First-principles data

When B1 MgO with 8 substitutional Be on the Mg sublattice per 16-formula-unit supercell (most favorable arrangement found, P1 symmetry, no external stress) is calculated with r2SCAN+rVV10 (remark: not checked against measurements; the rock-salt cell is probably only metastable; the rock-salt cell is far from its ideal form), the calculated VBM–CBM gap is 5.13 eV.

When antipolar orthorhombic (Pbca) HfO2 with La on 6.25% of the cation sites, Ce on 3.12% of the cation sites and compensating vacancies on 1.56% of the O sites (stress-free, one quasi-random Hf29La2CeO63 cell) is calculated with DFT-PBEsol (remark: not checked against measurements), the calculated VBM–CBM gap (counting any defect levels) is 2.13 eV.

We ran HSE06 on r2SCAN+rVV10 geometries on Y- and F-doped o-HfO2 (Pca2₁), Y on 6.25% of cation sites and F on 3.12% of anion sites (unstressed, one Hf30Y2O62F2 SQS, +P to −P along the lowest unconstrained path located, 32 f.u. switched) and found that its calculated VBM–CBM gap (at the transition state) is 6.18 eV.

We ran DFT-HSE06 on Te-alloyed polar Pca2₁ ZrO2 with Te on 12.5% of cation sites (relaxed lattice parameters and positions (zero stress), one Zr28Te4O64 SQS, no configurational averaging) (remark: not checked against measurements) and found that its calculated VBM–CBM gap (counting any defect levels) is 4.22 eV.

We ran DFT-PBEsol on tetragonal (P42/nmc) HfO2 with Y on 12.5% of the cation sites and compensating vacancies on 3.12% of the O sites, with the dopants filling adjacent cation planes in turn, normal to the polar phase's a axis (fully relaxed Hf28Y4O62 supercell) (remark: not checked against measurements; the tetragonal cell is distorted, and is tetragonal only on average) and found that its calculated VBM–CBM gap (counting any defect levels) is 4.27 eV.

When a stack of WS2, MoS2 and WS2 (bottom to top) in AbA CaC AcA stacking (sites lettered from the bottom, anions in capitals, strained to a common lattice) is calculated with HSE06 on r2SCAN+rVV10 geometries (remark: not checked against measurements), the calculated VBM–CBM gap is 1.50 eV.

When Sr5Ti4O13 (space group Ccce) is calculated with DFT (LDA) (remark: this method missed its lab check), the calculated VBM–CBM gap is 1.84 eV. Measurements on Sr5Ti4O13 (I4/mmm) find a band gap of 3.37 eV (film, 48.4 nm, in the basal plane, ellipsometry and reflectivity).

When Ti-substituted ZrO2 (monoclinic, P21/c) with a Ti cation fraction of 6.25% (in-plane cell vectors of the polar phase's (001) plane scaled by +1% biaxial strain, own orientation of lowest energy, one special quasi-random Zr30Ti2O64 cell) is calculated with DFT (LDA) (remark: not checked against measurements), the calculated VBM–CBM gap (counting any defect levels) is 3.08 eV.

We ran DFT-HSE06 on HfO2:Sr (Pca2₁, 9.38% cation-site substitution, 4.69% of O sites vacant for charge balance) (relaxed lattice parameters and positions (zero stress), one Hf29Sr3O61 SQS, no configurational averaging) (remark: not checked against measurements; the polar phase is strongly distorted) and found that its calculated VBM–CBM gap (counting any defect levels) is 5.58 eV.

We ran HSE06 on r2SCAN+rVV10 geometries on GaN, layered hexagonal, buckling suppressed by constraint, cation-site dopants Zn (6.25%) and Mo (2.08%) (relaxed lattice parameters and positions (zero stress), one Ga44Zn3MoN48 SQS, no configurational averaging) (remark: this method missed its lab check) and found that its calculated VBM–CBM gap (counting any defect levels) is 1.97 eV.

We ran HSE06 on r2SCAN+rVV10 geometries on In-doped wurtzite GaN with In on 16.7% of cation sites (relaxed lattice parameters and positions (zero stress), one Ga40In8N48 SQS, no configurational averaging) (remark: this method missed its lab check) and found that its calculated VBM–CBM gap (counting any defect levels) is 2.63 eV.

We ran HSE06 on r2SCAN+rVV10 geometries on HfO2:Sr (Pca2₁, 3.12% cation-site substitution, 1.56% of O sites vacant for charge balance) ((111) film, -3% biaxial strain, one Hf31SrO63 SQS, lowest-barrier unconstrained switching path found, 32 f.u.) and found that its calculated VBM–CBM gap (at the transition state) is 5.31 eV.

When wurtzite AlN with Zn on 8.33% of the cation sites and Ti on 8.33% of the cation sites ((0001) film at -3% biaxial strain, one quasi-random Al40Zn4Ti4N48 cell) is calculated with DFT (LDA) (remark: the same calculation in HSE06 missed its lab check), the calculated VBM–CBM gap (counting any defect levels) is 1.71 eV.

When Zn-substituted m-phase ZrO2 (P21/c) with a Zn cation fraction of 6.25% and a compensating O-vacancy fraction of 3.12% (relaxed lattice parameters and positions (zero stress), one Zr30Zn2O62 SQS, no configurational averaging) is calculated with DFT-PBEsol (remark: not checked against measurements), the calculated VBM–CBM gap (counting any defect levels) is 3.45 eV.

We ran r2SCAN+rVV10 on perovskite SrTiO3 with 1 Hf for Ti in 4 formula units ((001) film at 0% biaxial strain, space group P1) (remark: not checked against measurements; for one orientation of the dopants) and found that its calculated VBM–CBM gap is 2.65 eV.

When Hf0.5Zr0.5O2:Y (Pca2₁, 6.25% cation-site substitution, 1.56% of O sites vacant for charge balance) (in-plane cell vectors of the polar phase's (001) plane scaled by +2% biaxial strain, own orientation of lowest energy, one special quasi-random Hf15Zr15Y2O63 cell) is calculated with HSE06 on r2SCAN+rVV10 geometries (remark: not checked against measurements), the calculated VBM–CBM gap (counting any defect levels) is 4.95 eV.

We ran DFT-PBEsol on layered hexagonal (held flat) AlN with B on 4.17% of the cation sites (clamped to the wurtzite phase's (0001) plane at 0% biaxial strain, one quasi-random Al46B2N48 cell) (remark: the same calculation in HSE06 missed its lab check) and found that its calculated VBM–CBM gap (counting any defect levels) is 3.41 eV.

We ran HSE06 on r2SCAN+rVV10 geometries on ZrO2:Sc (Pca2₁, 18.8% cation-site substitution, 4.69% of O sites vacant for charge balance) (unstressed, one Zr26Sc6O61 SQS, +P to −P along the lowest unconstrained path located, 32 f.u. switched) (remark: a more distorted form of the stress-free polar phase is lower) and found that its calculated VBM–CBM gap (at the transition state) is 4.96 eV.

When the 180° DW on (21-30) in wurtzite-type AlN (IDB* with kinks 2.5 u.c. apart, migration step = shift of the existing kinks) is calculated with HSE06 on r2SCAN+rVV10 geometries (remark: not checked against measurements; small changes of the gap are unreliable), the calculated VBM–CBM gap (of a single domain, on the supercell's k-mesh) is 5.63 eV, the calculated VBM–CBM gap (with the walls, on the supercell's k-mesh) is 5.51 eV, the valence band edge relative to the single-domain value is 0.10 eV and the CBM relative to the single-domain CBM is -0.02 eV.

When polar orthorhombic (Pca21) Hf0.5Zr0.5O2 with Al on 6.25% of the cation sites, Ge on 3.12% of the cation sites and compensating vacancies on 1.56% of the O sites (stress-free, one quasi-random Zr15Hf14Al2GeO63 cell, uniform polarization reversal with oxygen crossing the cation planes, through Pbcm) is calculated with HSE06 on r2SCAN+rVV10 geometries, the calculated VBM–CBM gap (at the transition state) is 4.85 eV.

We ran HSE06 on r2SCAN+rVV10 geometries on Hf0.5Zr0.5O2:La (Pca2₁, 6.25% cation-site substitution, 1.56% of O sites vacant for charge balance) ((111) film, +2% biaxial strain, one Hf15Zr15La2O63 SQS) (remark: not checked against measurements) and found that its calculated VBM–CBM gap (counting any defect levels) is 5.03 eV.

When rs-AlN with 33.3 cation% Cr (relaxed lattice parameters and positions (zero stress), one Al32Cr16N48 SQS, no configurational averaging) is calculated with DFT (LDA) (remark: the same calculation in HSE06 missed its lab check; a structure wasn't relaxed in its final electronic state; an electronic state is unsure), the calculated VBM–CBM gap (counting any defect levels) is 0.46 eV.

We ran r2SCAN+rVV10 on Ca:ZrO2 in the antipolar Pbca phase, 3.12 cation% Ca, with compensating V_O on 1.56% of O sites (in-plane cell vectors of the polar phase's (001) plane scaled by -2% biaxial strain, own orientation of lowest energy, one special quasi-random Zr31CaO63 cell) (remark: not checked against measurements) and found that its calculated VBM–CBM gap (counting any defect levels) is 4.10 eV.

When Gd,Ce-codoped polar orthorhombic (Pca2_1) Hf0.5Zr0.5O2 with Gd on 12.5% and Ce on 6.25% of the cation sites and compensating vacancies on 3.12% of the O sites (relaxed lattice parameters and positions (zero stress), one Hf13Zr13Gd4Ce2O62 SQS, no configurational averaging) is calculated with DFT-HSE06 (remark: not checked against measurements; the polar phase is strongly distorted; a more distorted form of the stress-free polar phase is lower; 4f levels left out), the calculated VBM–CBM gap (counting any defect levels) is 4.05 eV.